Crystal & Space group & Case & Theory & V/N [A^3/atom] & lab value \\
\hline
Hf$_2$ZrNbO$_8$ & P$\bar{4}$m2 & +0.5% (110) biaxial strain & PET-OMAD-S (machine-learned potential) & 10.9 & - \\
AgCuAl2 & P4mm & - & rev-vdW-DF2 & 15.3 & - \\
Mn5Si3-type Ta$_5$Si$_3$ & - & - & MACE-MPA-0 (machine-learned potential) & 16.0 & Ta5Si3 (I4/mcm): volume 15.44 Å³/atom (diffraction) \\
KI & Fm-3m & - & PBE & 45.8 & volume 43.78 Å³/atom (diffraction) \\
51R-SiC & R3m & +0.5% biaxial strain in the (0001) plane & MACE-MPA-0 (machine-learned potential) & 10.7 & unstrained SiC (51-layer polytype, R3m): volume 10.34 Å³/atom (diffraction) \\
Pb3STe2 & I4/mmm & - & PBE & 32.6 & - \\
wurtzite MgTe & P63mc & -2.4% biaxial strain in the (0001) plane & LDA & 32.1 & unstrained MgTe (P63mc): volume 33.00 Å³/atom (diffraction) \\
Ta$_3$Al$_3$C$_5$ & P6$_3$/mmc & uniaxial strain ε = +0.5% along [1$\bar{1}$00] & MACE-MPA-0 (machine-learned potential) & 11.3 & - \\
GeSi$_{11}$ & P3m1 & - & GFN1-xTB (tight binding) & 22.1 & - \\
TiO$_2$-II & Pbcn & - & LDA+U & 10.2 & TiO2 (P42/mnm): volume 10.41 Å³/atom (diffraction) \\
Ni3Cu3Sn2 & R3m & at 6 GPa & WC & 12.9 & - \\
HfO2 & P42/nmc & - & SevenNet-l3i5+D3(BJ) (machine-learned potential) & 11.0 & HfO2 (P21/c): volume 11.53 Å³/atom (diffraction) \\
Sr$_2$TiTaO$_6$ & P4/mmm & uniaxial strain ε = +3% along [100] & WC & 12.7 & - \\
Rh5B4 & P63/mmc & at 20 GPa & PBEsol & 10.0 & Rh5B4 (P63/mmc) at ambient pressure: volume 10.72 Å³/atom (diffraction) \\
2H-CuScO2 & P63/mmc & - & LDA & 12.2 & volume 12.74 Å³/atom (290 K, diffraction) \\
Ba$_2$CaWO$_6$ & I4/m & +2.4% (110) biaxial strain & PBE & 15.7 & unstrained Ba2CaWO6 (I4/m): volume 14.76 Å³/atom (diffraction) \\